Computed values

Crystal & Space group & Case & lab value & Method & Remark & Bulk modulus K [GPa] \\
\hline
Cu$_7$In & Fm$\bar{3}$m & - & - & PBEsol & - & 147 \\
TiAuIn$_2$ & P4/mmm & - & - & MACE-MPA-0 (machine-learned potential) & - & 89 \\
MgTiBr$_6$ & R$\bar{3}$ & - & - & PBEsol & - & 25 \\
BiOF & R-3m & on the lattice of HoOF & - & SevenNet-0 (machine-learned potential) & - & 245 \\
RuPt$_4$NiSi$_4$ & Amm2 & - & - & PBEsol & - & 209 \\
Co$_2$Pd$_2$Ni$_3$ & R3m & - & - & EAM (force field) & - & 162 \\
Sr$_4$Hg$_3$Ga & Pmm2 & - & - & HSE06 & - & 27 \\
Sr$_2$HfPtO$_6$ & Fm$\bar{3}$m & - & - & MACE-MPA-0 (machine-learned potential) & - & 162 \\
Cr6InP & Pm-3 & - & - & r2SCAN & doubtful & 200 \\
Sr$_3$NbN$_3$ & Cmcm & - & - & PBEsol & - & 73 \\
Ag$_3$Cd$_2$PO$_6$ & C2/m & - & - & PBEsol & - & 128 \\
Sr$_3$Fe$_2$O$_4$I$_2$ & I4/mmm & - & - & r2SCAN & - & 34 \\
Mo$_2$Ag$_2$CoAl$_3$ & P4mm & - & - & r2SCAN & - & 151 \\
Ti$_2$Si$_3$ & P$\bar{4}$c2 & - & - & PET-OMat-S (machine-learned potential) & - & 110 \\
ordered PdNiSn$_{0.5}$Ge$_{0.5}$ & C2/m & - & - & SevenNet-0 (machine-learned potential) & - & 150 \\
ordered CdS$_{0.25}$Te$_{0.75}$ & R3m & - & - & PBEsol & - & 44 \\
UIn3 & Pm-3m & - & - & MACE-MPA-0 (machine-learned potential) & not the ground state & 66 \\
TaPd$_7$ & Fm$\bar{3}$m & - & - & GFN1-xTB (tight binding) & - & 167 \\
TiNbPd$_4$ & C2/m & - & - & MACE-MPA-0 (machine-learned potential) & - & 167 \\
Co$_6$SiSb & P4/mmm & - & - & MACE-MPA-0 (machine-learned potential) & - & 180 \\
FeCo$_6$Ga$_3$ & P2$_1$/m & - & - & PBEsol & - & 203 \\
IrAlF$_6$ & R$\bar{3}$ & - & - & SevenNet-0 (machine-learned potential) & - & 30 \\
MgScBi & P4/nmm & - & - & r2SCAN & - & 46 \\
FeAlGe & P4/nmm & - & - & vdW-DF3-opt1 & - & 140 \\
AgSc$_2$CSn & P4/mmm & same cell size and shape as MgSc$_2$CSn & - & BEEF-vdW & - & 94 \\
Pd$_2$AuIn & P4/mmm & - & - & r2SCAN & - & 155 \\
SrCaCuO$_2$F$_2$ & Cmcm & same cell size and shape as SrPbCuO$_2$F$_2$ & - & SevenNet-0 (machine-learned potential) & - & 64 \\
Ac2SeTeCl2 & P-3m1 & - & - & HSE06 & - & 51 \\
ilmenite-type zinc metasilicate & R$\bar{3}$ & - & bulk modulus 216 GPa (powder, static compression to 12 GPa) & PBEsol & - & 206 \\
TiNiSi$_3$ & Cmmm & - & - & MACE-MPA-0 (machine-learned potential) & - & 128 \\
SrPbSSe & R3m & same cell size and shape as SrCaSSe & - & PBEsol & - & 70 \\
VMnFeAl & F$\bar{4}$3m & - & - & PBEsol & - & 225 \\